DFT results

crystal; symmetry; system; lab value; functional; result
B2 RhIn; -; -; -; GGA-PBE; ΔEf -0.41 eV/atom
cubic potassium antimonide; -; -; band gap 1.4 eV (cubic, p-type photocathode); GW (G0W0@PBE); computed E_gap 1.41 eV
AlNbRu2; P4/mmm; -; -; LDA; "density of states N(E) averaged over approximately EF ± 0.2 eV 0.306 states/eV per atom; average band velocity magnitude at EF 4.569 10⁵ m/s"
alpha-Zr2N2S; -; -; Zr2N2S (P63/mmc): optical gap 2.9 eV (film, nanostructure, 99 nm, ellipsometry); HSE06@PBE; computed E_gap 1.64 eV
HfSiC2; R3m; -; -; LDA; frequency of the lowest Γ-point optical mode (negative values denote imaginary frequencies) 125.2 cm-1
AlB2-type HfB2; P6/mmm; at 10 GPa; "HfB2 (ZrB2 type, hexagonal, P6/mmm) at ambient pressure: a = 3.141, c = 3.47 Å (X-ray diffraction); HfB2 (hexagonal, P6/mmm) at ambient pressure: density 11.2 g/cm³ (theoretical density)"; GGA-PBEsol; "a-axis length 3.094 Å; lattice constant c 3.398 Å; mass per unit volume 11.80 g/cm^3; mean nearest-neighbour distance 2.013 Å; minimum first-shell distance around Hf 2.465 Å; first-shell Hf bond distance (max.) 2.465 Å"
CuIr; P4/mmm; -; -; GGA-PBEsol; mean atomic volume 12.9 Å3/atom
δ-TiCu; -; -; -; LDA; "density of states N(E) averaged over approximately EF ± 0.2 eV 1.132 states/eV per atom; average band velocity magnitude at EF 4.008 10⁵ m/s"
TiWN; P3m1; -; -; WC; mean atomic volume 12.0 Å3/atom
AlB2-type vanadium diboride; P6/mmm; -; Debye temperature 880 K; r²SCAN; ΘD (elastic) 1164 K
SbGaP2; R3m; -; -; r²SCAN; density of states N(E) averaged over approximately EF ± 0.2 eV 0.065 states/eV per atom
WNbMo2; Fm-3m; -; -; MACE-MPA-0 (machine-learned potential); ΔEf -0.10 eV/atom
cesium silver antimony chloride double perovskite; -; under an applied pressure of 2 GPa; -; PW91; average electron effective mass 0.35 mₑ
lithium zinc phosphide; F-43m; -; -; GGA-PBEsol; "Poisson's ratio (Hill) 0.190; polycrystalline longitudinal elastic wave velocity vl 6.183 km/s; transverse sound velocity vt of the polycrystalline aggregate 3.826 km/s; ΘD (elastic) 506.8 K"
ordered Cd0.5Hg0.5S; P-4m2; -; -; GGA-PBE; computed E_gap 0.32 eV
scheelite strontium tungstate; -; -; -; PET-OMAD-S (machine-learned potential); "c44 29.81 GPa; highest Gamma-point phonon wavenumber of the calculated cell 905.5 cm-1; Poisson's ratio (Hill) 0.310; polycrystalline longitudinal elastic wave velocity vl 4.136 km/s; transverse sound velocity vt of the polycrystalline aggregate 2.168 km/s; ΘD (elastic) 296.6 K"